First-principles data

compound	symmetry	system	method	calculated band gap [eV]	measured
WO2	-	two-dimensional crystal	PBE0@PBE	2.76	-
Ga6PNAs3Sb	Cm	+1% biaxial strain parallel to (010)	DFT-PBE	0.00	-
InGaN2	P3m1	+4.5% biaxial strain parallel to (0001)	HSE06@PBE	1.14	In0.5Ga0.5N (alloy, wurtzite, P63mc): band gap = 1.75 eV (film, 295 K, optical absorption)
stannite Cu2ZnSiS4	-	-	PBEsol0	3.35	Cu2ZnSiS4 (orthorhombic, wurtzite-derived, Pmn21): band gap = 3.25 eV
Pt3SSe5	P3m1	-2% biaxial strain parallel to (0001)	optB88-vdW	0.00	-
AgBiS2	R-3m	-	HSE06@PBE	1.18	AgBiS2 (phase not stated): optical gap = 0.9 eV (reflectivity)
Ba2HfPbO6	P4/mmm	-	HSEsol	1.44	-
CsRbPdIBr5	Imm2	shear strain of +1.5% between the [010] and [100] directions	HSE06@PBE	1.06	-
GaAlPSb	Pmm2	+2.25% shear strain between [010] and [001]	GLLB-SC	0.66	-
HfZrSe4	P-4m2	-	HSE06@PBE	1.08	-
MoWTe4	-	sheet	HSE06@PBE	1.68	-
CdCl2	R-3m	+2% uniaxial strain along [11-20]	HSE06@PBE	4.66	unstrained CdCl2 (R-3m): band gap = 6.4 eV (single crystal, near-normal-incidence reflectance)
PbGeSi2O8	P3	-	HSE06@PBE	3.70	-
CdZn2Se3	P3m1	+1% uniaxial strain along [11-20]	DFT-r2SCAN	1.30	-
TlGaSSe	P4/mmm	lattice parameters set to TlInSSe values	DFT-PBEsol	0.00	-
wurtzite BN	-	-2% [11-20] uniaxial strain	HSE06@PBE	6.40	unstrained BN (hexagonal, P63/mmc): band gap = 6.4 eV (approximate)